Computed values

formula, space group, method, high-frequency dielectric constant ε∞ (r2SCAN), experiment
CuAlSiTe4, I-4, DFT-r2SCAN, 9.53, -
ZrNCl, R-3m, DFT-r2SCAN, 5.17, "electronic permittivity = 5 (in the basal plane, optical reflectivity)"